DFT results

| Formula | Space group | Case | Theory | Remark | Result | experiment |
|---|---|---|---|---|---|---|
| InGaSe2 | P-3m1 | sheet, 2 layers | PET-OMat-S+D3(BJ) (machine-learned potential) | - | cleavage energy 0.28 J m-2 | - |
| zinc-blende ZnTe (110) | - | 8.7-Å-thick slab | r²SCAN+D4 | - | surface formation energy 0.40 J m-2 | surface energy = 0.56 J/m² ((110) face, fracture energy, fracture experiments) |
| chalcopyrite BeSiN2 (110) | - | 5.8-Å-thick slab | rSCAN | doubtful: it includes the strain energy of another functional's geometry | surface formation energy 2.58 J m-2 | - |
| SrBa2Cl6 | P-62m | - | PBE+D4 | - | enthalpy of formation -2.76 eV atom⁻¹ | - |
| NiAs-type BiNi (10-10) | P63/mmc | 10.7-Å-thick slab | DFT-LDA | - | workfunction 4.42 eV | - |
| W2Ge3 | I4/mmm | neutral Ge vacancy (V_Ge) (14-fold site), 25-atom supercell | SCAN | - | average DOS within approximately ±0.4 eV of the Fermi level 0.551 states/eV per atom | - |
| RuCoGeSi | P21 | - | DFT-LDA | - | net spin moment 0.00 μB/atom | - |
| Hf3CN2 | P-3m1 | P substituting for C, 1 in 4 | MACE-MPA-0 (machine-learned potential) | - | substitution energy 1.26 eV | - |
| AlCl3 | C2/m | - | PET-OMat-S+D3(BJ) (machine-learned potential) | - | volume 22.3 Å³ per atom | volume = 22.09 Å³/atom (diffraction) |
| Yb2SeS | P4/mmm | - | HSEsol | - | calculated band gap 0.71 eV | - |
| ordered Zr0.5Ti0.5N (110) | P4/mmm | 6.6-Å-thick slab | BLYP | - | workfunction 2.02 eV | - |
| zinc-blende HgSe | F-43m | (110) surface, 4.3 Å film | hybrid DFT (HSE06) | - | calculated band gap 1.91 eV | bulk HgSe (F-43m): band gap = 0.0 eV (zero-gap material) |